Calculated properties

- Sr6HgRe12O48 [P-3]: r²SCAN net moment 0.00 μB per atom
- MoTeSO$_{8}$ [#156]: r2SCAN+D4 density 4.50 g/cm³, energy above competing phases 65 meV/atom
- CoSb [#191]: r²SCAN net moment 0.00 μB per atom
- Sr$_{10}$V$_{6}$O$_{25}$ [#174]: r²SCAN net moment 0.00 μB per atom
- Li$_{2}$LaIn [#225]: r²SCAN density 4.90 g/cm³, energy above competing phases -55 meV/atom, cohesive energy 2.78 eV/atom, states at Fermi level 0.22 per eV per atom
- K$_{2}$SnSe$_{3}$ [#64]: r2SCAN+rVV10 binding energy of the lowest exciton with the ions' screening 0.0817 eV, radius of the lowest exciton with the ions' screening 11.3 Å, phonon energy under which nine tenths of the ions' screening lies 32 meV, share by which the ions weaken the lowest exciton's binding 40 %, ratio of the direct exciton's binding energy to the energy of the highest polar phonons 2.58
- BaRh$_{2}$Ge$_{2}$ [#139]: isotropic Eliashberg theory in PBEsol superconducting temperature by isotropic Eliashberg theory 0.0 K
- C14 Laves phase KAu$_{2}$: PBEsol product of λ and the phonons' mean square energy 23 meV², logarithmic mean energy of the phonons that couple 7.7 meV
- Zr2SnB2 [P-6m2]: r²SCAN volume 15.1 Å³ per atom
- NaBaOsH$_{7}$ [#20]: r²SCAN density 4.67 g/cm³, cohesive energy 3.21 eV/atom
- ThSe$_{2}$ [#62]: r2SCAN+rVV10 density 8.48 g/cm³, energy above competing phases -91 meV/atom, cohesive energy 5.96 eV/atom [experimental value: density = 8.5 g/cm³ (PbCl2 type, X-ray density, X-ray diffraction)]
- MgPtI$_{6}$ [#162]: r2SCAN+rVV10 energy of formation -0.52 eV per atom
- CaSn$_{2}$F$_{6}$ [#36]: r2SCAN+rVV10, at 0 K, by one route spontaneous polarisation 19.1 μC/cm²
- B1 AlN: HSE06 calculated least direct gap 7.27 eV [experimental value: AlN (F-43m): smallest direct gap = 5.93 eV (film, spectroscopic ellipsometry)]
- AgH$_{2}$F$_{3}$ [#71]: HSE06 calculated band gap 4.02 eV
- NaNbBr$_{2}$Cl$_{6}$ [#2]: r²SCAN electronic permittivity 3.78
- Ba$_{2}$LaSbO$_{6}$ [#148]: r2SCAN, quasi-harmonic to first order mean linear thermal expansion at 300 K by r2SCAN 8.4 10⁻⁶/K, mean linear thermal expansion from 300 to 1000 K by r2SCAN 9.4 10⁻⁶/K, mean Grüneisen parameter at 300 K by r2SCAN 1.49
- TlSbO$_{2}$ [#15]: r2SCAN, of the electrons alone, at long wavelengths birefringence 0.186, refractive index 2.310
- Li6CoF8 [Fm-3m]: r2SCAN+U energy of formation -2.97 eV per atom
- BaIn2Sb2 [P-6m2]: r2SCAN+rVV10 energy above competing phases 26 meV/atom, states at Fermi level 0.01 per eV per atom
- ScMgP$_{8}$ [#2]: PBEsol volume 19.1 Å³ per atom
- CuAu$_{3}$ [#221]: PBEsol logarithmic mean energy of the phonons that couple 8.9 meV, product of λ and the phonons' mean square energy 24 meV²
- TlLaSnCl$_{6}$ [#143]: r2SCAN+rVV10 lowest optical vibration at Γ 24 cm⁻¹, highest vibration at Γ, with the longitudinal shift 252 cm⁻¹, mean frequency of the polar vibrations 64 cm⁻¹
- NaAuF4 [I41/a]: r²SCAN net moment 0.00 μB per atom
- CuInSnS$_{4}$ [#74]: r²SCAN calculated least direct gap 0.82 eV [experimental value: CuInSnS4 (I-4): band gap = 1.4 eV (nanostructure, UV-vis absorption)]
- ZrNb [#129]: r²SCAN density 7.43 g/cm³, cohesive energy 6.01 eV/atom, states at Fermi level 1.384 per eV per atom
- NbOBr2 [C2]: r2SCAN+rVV10 field gradient Vzz at Br -20.57 10²¹ V/m², asymmetry η of the gradient at Br 0.51, quadrupole resonance frequency of ⁷⁹Br 80.0 MHz, quadrupole coupling of ⁷⁹Br 153.5 MHz
- SnSO$_{4}$ [#62]: r²SCAN energy of formation -1.46 eV per atom [experimental value: formation enthalpy = -887 kJ/mol, or -1.532 eV/atom (298.15 K)]
- ErScWO$_{6}$ [#149]: HSE06 (remark: 4f levels left out) calculated band gap 4.98 eV
- AgPTe$_{2}$ [#166]: r²SCAN mean absorption of a small sphere in water from 700 to 1350 nm 1.6 μm² per μm³, mean absorption of a small sphere in water from 400 to 700 nm 5.2 μm² per μm³
- BaHg2I2 [P-3m1]: r2SCAN+rVV10 net moment 0.00 μB per atom
- NaSnI3 [R3c]: r2SCAN+rVV10 net moment 0.00 μB per atom